First-principles data

Within DFT-PBEsol, RuNiCuAl3 (Amm2) is found to have an average DOS within approximately ±0.2 eV of the Fermi level of 0.412 states/eV per atom.
WVS2Se2 (P-6m2) was studied in PBE+D3(BJ), where its average DOS within approximately ±0.2 eV of the Fermi level equals 0.241 states/eV per atom, its spin polarisation in the vicinity of the Fermi level equals -6.79 % and its largest on-site spin moment equals 0.784 μB.
tetragonal SRO (I4/mcm) was studied in DFT (LDA), where its average DOS within approximately ±0.2 eV of the Fermi level equals 0.806 states/eV per atom, its spin polarisation in the vicinity of the Fermi level equals -11.41 % and its largest on-site spin moment equals 0.594 μB. As measured, SrRuO3 (Pnma) has an ordered moment of 1.4 μB (for Ru, neutron powder diffraction).
GaAlNSb (Pmm2) was studied in SCAN, where its average DOS within approximately ±0.2 eV of the Fermi level equals 0.285 states/eV per atom and its mean carrier speed at the Fermi energy equals 7.954 10⁵ m/s.
IrPtNi2Si4 (Pm) (-1% uniaxial strain parallel to [001]) was studied in DFT-PBEsol, where its average DOS within approximately ±0.2 eV of the Fermi level equals 0.263 states/eV per atom, its energy difference ΔE with respect to the unstrained lattice equals 0.818 meV per atom and its σ_uniaxial (tensile > 0) equals -1.909 GPa.
GaAl2 (P-3m1) was studied in WC, where its average DOS within approximately ±0.2 eV of the Fermi level equals 0.384 states/eV per atom and its mean carrier speed at the Fermi energy equals 13.62 10⁵ m/s.
D022 tantalum trialuminide (I4/mmm) was studied in PW91, where its average DOS within approximately ±0.2 eV of the Fermi level equals 0.160 states/eV per atom and its mean carrier speed at the Fermi energy equals 3.360 10⁵ m/s.
Sn3Bi2 (Pn-3m) (+3% uniaxial strain along [111]) was studied in DFT-PBE (remark: doubtful: the k-mesh, or the interpolation on it, may be too coarse), where its average DOS within approximately ±0.2 eV of the Fermi level equals 0.369 states/eV per atom.